Simulation summary

SrV3O8(110) surface [C2/m, No. 12], 9.3 Å film; LDA (remark: doubtful: it includes the strain energy of another functional's geometry); γ_surf 1.18 J/m^2
Mn23C6 [Fm-3m, No. 225], copper incorporated on the manganese sublattice (Cu_Mn) (12-fold site), 1 in 23; GGA-PBEsol (remark: doubtful); average DOS within approximately ±0.4 eV of the Fermi level 1.039 states/eV per atom; spin polarization around the Fermi energy 2.69 %; total magnetic moment per cell 8.928 μB; maximum local spin moment 1.539 μB
NbW3S6Se2 [Imm2, No. 44], vanadium incorporated on the tungsten sublattice (next to 6 S), 1 in 6; vdW-DF3-opt2 (remark: doubtful: it includes the strain energy of another functional's geometry); ΔE_sub -0.12 eV
La5Ru2Zn [Fmmm, No. 69], neutral ruthenium vacancy defect (v_Ru), 32-atom cell; GGA-PBEsol (remark: doubtful: it relaxed to a cell whose proportions differ from the given one's by over 8%); average DOS within approximately ±0.4 eV of the Fermi level 1.058 states/eV per atom
CaRu2C2 [I4/mmm, No. 139]; GGA-PBEsol; average DOS within approximately ±0.4 eV of the Fermi level 0.392 states/eV per atom
ZnN6 [P1, No. 1], phosphorus incorporated on the nitrogen sublattice (P_N) (site 5 of 8), 1 in 24; PET-OMat-S (machine-learned potential); ΔE_sub 0.78 eV
KLuO2 [R-3m], neutral Lu-on-K antisite, 28-atom cell, from the pure elements; SevenNet-l3i5+D3(BJ) (machine-learned potential); defect formation enthalpy ΔHf 2.24 eV
CaIrO3-type NaCoF3; r²SCAN; mean atomic volume 11.3 A^3/atom; vs experiment: NaCoF3 (Pnma): volume = 11.83 Å³/atom (293 K, diffraction)
Co5Pt6Cu [Cmmm], (010) surface, 11.4 Å film; PET-OMat-S (machine-learned potential); γ_surf 2.23 J/m^2
Zr3Ti2N5 [Immm]; r²SCAN; a 3.143 Å; b-axis length 4.476 Å; lattice parameter c 15.77 Å; ρ 6.582 g/cm³; mean distance to the closest neighbouring atom 2.186 Å; minimum nearest-neighbour distance 2.132 Å
K3HSe2O8 [C2/m, No. 12]; GGA-PBEsol; electron effective mass m* 0.59 mₑ
Sr2PtNSb [P4/mmm, No. 123], neutral antimony vacancy defect (v_Sb), 30-atom cell; r²SCAN; average DOS within approximately ±0.4 eV of the Fermi level 0.256 states/eV per atom
Au4Cu [C2/m, No. 12], neutral antisite gold on the copper sublattice (Au_Cu), 30-atom cell; HSE; average DOS within approximately ±0.4 eV of the Fermi level 0.231 states/eV per atom
KCO2H(100) surface [Cmcm, No. 63], 8.8 Å film; HSE; γ_surf 0.24 J/m^2
MgNi2O4 [Cmcm, No. 63], tin incorporated on the nickel sublattice (Sn_Ni), 1 in 12; r²SCAN; average DOS within approximately ±0.4 eV of the Fermi level 0.185 states/eV per atom; spin polarization around the Fermi energy 93.81 %; total magnetic moment per cell 12 μB; maximum local spin moment 1.214 μB
Ca2Zn2P3 [P-1, No. 2], oxygen incorporated on the phosphorus sublattice (O_P) (next to 3 Ca and 4 Zn), 1 in 12; r²SCAN; a 4.021 Å; b-axis length 7.802 Å; lattice parameter c 9.396 Å; average distance from the dopant site to its 7 nearest neighbors 2.691 Å; relative change in volume per atom -0.668 %